Simulation summary

- alpha-silver aluminum oxide, germanium at the aluminum position (Ge_{Al}), 1 out of 7: rSCAN calculated widest gap near the Fermi level 1.312 eV, calculated gap between filled and empty levels 0.000 eV [lab value: undoped AgAlO2 (3-layer polytype, R-3m): band gap 3.2 eV (powder, diffuse reflectance)]
- As₂In₂Sr (P6₃/mmc, No. 194), phosphorus at the arsenic position (P_{As}), 1 out of 12: r2SCAN lattice constant a 4.240 Å, lattice constant c 18.21 Å, mean distance from the doped site to its 3 nearest neighbours 2.653 Å, change in volume per atom -0.753 %
- chromium phosphorus tetrasulfide (C2/m, No. 12), neutral vacant chromium site (Va_{Cr}), 36-atom simulation cell, with respect to the elemental phases: rVV10 defect formation energy 3.49 eV
- Pt₄S₃Se₃Te₂ (Pm, No. 6), neutral vacant selenium site (Va_{Se}) (site 3 of 3), 24-atom simulation cell, with respect to the elemental phases: vdW-DF-cx (remark: doubtful: it includes the strain energy of another functional's geometry) defect formation energy 1.69 eV
- NbSTe (R3m, No. 160), isolated sheet, 1 monolayer: vdW-DF-C09 density of states within about 0.2 eV of the Fermi level 0.898 states/eV per atom
- manganese(II) selenide (R3̄m, No. 166), neutral vacant manganese site (Va_{Mn}), supercell of 28 atoms, under selenium-rich conditions: LDA (remark: doubtful: it includes the strain energy of another functional's geometry) defect formation energy -0.08 eV
- Ge₂Pb₃Si (P3m1, No. 156), neutral germanium on the lead site (Ge_{Pb}) (next to 1 Ge and 3 Si), 24 atoms per supercell: PBE mean outward shift of the defect site's first shell of neighbours -0.189 Å, largest shift of a host atom 0.222 Å
- BiLiPd₂ (Fm3̄m, No. 225), (110) surface, t_film = 9.1 Å: PBE work function 3.81 eV
- FeMn (P4/mmm, No. 123), (110) surface, t_film = 3.4 Å: PBEsol (remark: doubtful) mean distance to the nearest neighbour 2.232 Å, distance between the film's outermost nuclei 1.496 Å, shortest distance between two atoms 2.214 Å
- Co₆NiPtSi₈ (R3, No. 146): GFN1-xTB (tight binding) volume 12.1 Å³ per atom
- ordered Ga₀.₂₅Al₀.₇₅N (P3m1, No. 156): PBE0@PBE calculated band gap 5.35 eV [lab value: Ga0.25Al0.75N (alloy, wurtzite, P63mc): band gap 5.25 eV (film, 300 K, deep-UV photoluminescence)]
- Cd₂HgSTe₂ (Imm2, No. 44), (010) surface, t_film = 8.9 Å: LDA surface energy 0.31 J/m²
- S₆Ta₂W (Cm, No. 8), isolated sheet, 1 monolayer: PBE+D3(BJ) cleavage energy 0.57 J/m²
- TaSiC2 (P63mc), In substituting for Si, 1 in 8: LDA (remark: doubtful: it includes the strain energy of another functional's geometry) substitution energy 1.85 eV
- HfO2 (P42/nmc), (100) surface, 7.2 Å film: rVV10 (remark: doubtful: it includes the strain energy of another functional's geometry) surface energy 1.42 J/m²
- potassium hexafluoroplatinate (P3̄m1, No. 164), (101̄0) surface, t_film = 15.3 Å: HSE06@PBE ionization potential 7.41 eV
- IrO₄Ru (Cmmm, No. 65), antimony at the iridium position (Sb_{Ir}), 1 out of 4: PBEsol density of states within about 0.4 eV of the Fermi level 0.490 states/eV per atom
- CaCoMnP₂ (I4̄m2, No. 119), (100) surface, t_film = 7.6 Å: PW91 (remark: doubtful) work function 4.14 eV
- Bi₂CaMn (P4/nmm, No. 129), (100) surface, t_film = 6.8 Å: r2SCAN (remark: not the ground state) density of states within about 0.2 eV of the Fermi level 0.598 states/eV per atom, spin polarisation near the Fermi level 38.17 %, largest spin moment on one atom 3.550 μB
- Mg3CdO4 (P3m1): AM05 mean electron mass 0.30 electron masses
- CoNiBr4 (P2/m): rev-vdW-DF2 mean spacing of the layers 6.045 Å
- GeN₄Si₂ (P2₁/m, No. 11), (010) surface, t_film = 7.4 Å: HSE06@PBE calculated band gap 2.34 eV
- tetradymite-type Sb₂SeTe₂, neutral selenium self-interstitial (Seᵢ), biaxially strained by +2% in the (0001) plane, supercell of 35 atoms, pure-element chemical potentials: PET-OMat-S+D3(BJ) (machine-learned potential) defect formation energy 1.68 eV
- AgMg (R3̄m, No. 166): PBE density of states within about 0.2 eV of the Fermi level 0.306 states/eV per atom
- palladium, (110) surface, t_film = 11.0 Å: vdW-DF-C09 (remark: doubtful: it includes the strain energy of another functional's geometry) surface energy 2.33 J/m² [lab value: Pd (fcc, Fm-3m): mean surface energy 2.1 J/m²]
- indium(III) phosphide, (110) surface, t_film = 16.6 Å: PBE electron affinity 4.12 eV [lab value: electron affinity 4.4 eV ((110) face, derived from the photoelectric threshold)]
- B2 CoFe (Pm-3m): PBEsol (remark: doubtful) density of states within about 0.4 eV of the Fermi level 0.696 states/eV per atom, spin polarisation near the Fermi level -53.70 %
- La₃Sc, film with its surfaces parallel to the (0001) planes, roughly 8 angstroms thick: AM05 work function 3.16 eV
- ordered Ge₀.₆₂₅Si₀.₃₇₅ (P3m1, No. 156), gallium at the germanium position (Ga_{Ge}) (site 4 of 5), 1 out of 45: r2SCAN (remark: doubtful) substitution energy 0.13 eV
- rhombohedral bismuth iodide, isolated sheet, 3L: PBE0@PBE calculated smallest direct gap 3.775 eV [lab value: bulk BiI3 (R-3): smallest direct gap 1.96 eV (single crystal, spectroscopic ellipsometry)]
- AlInO₃ (R32, No. 155), tin at the indium position (Sn_{In}), dopant: Sn, 25%: LDA lattice constant a 5.187 Å, lattice constant c 13.52 Å, mean distance from the doped site to its 6 nearest neighbours 2.205 Å, change in volume per atom 1.602 %
- BaPtSi₃ (I4mm, No. 107), iron at the platinum position (Fe_{Pt}), 1 out of 5: r2SCAN (remark: doubtful: it includes the strain energy of another functional's geometry) substitution energy 2.77 eV